According to revTPSS, FeSO4 (Pnma) (remark: in its own antiferromagnetic order) has a net magnetic moment of 0.0 μB per atom. In experiments on Co2B (I4/mcm), the saturation moment per atom is 0.507 μB (printed per 3d atom). According to r2SCAN+rVV10, Co₂B (dicobalt boride) (I4/mcm) has a net magnetic moment of 0.9 μB per atom. Measurements on Na2Te (Fm-3m) find a volume of 32.42 Å³/atom (diffraction). At the GGA-PBEsol level, Na2Te (Fm-3m) shows a volume of 32 Å³ per atom. At the GGA-PBE level, orthorhombic LuFeO3 (Pnma) shows a formation energy of -2.4 eV per atom.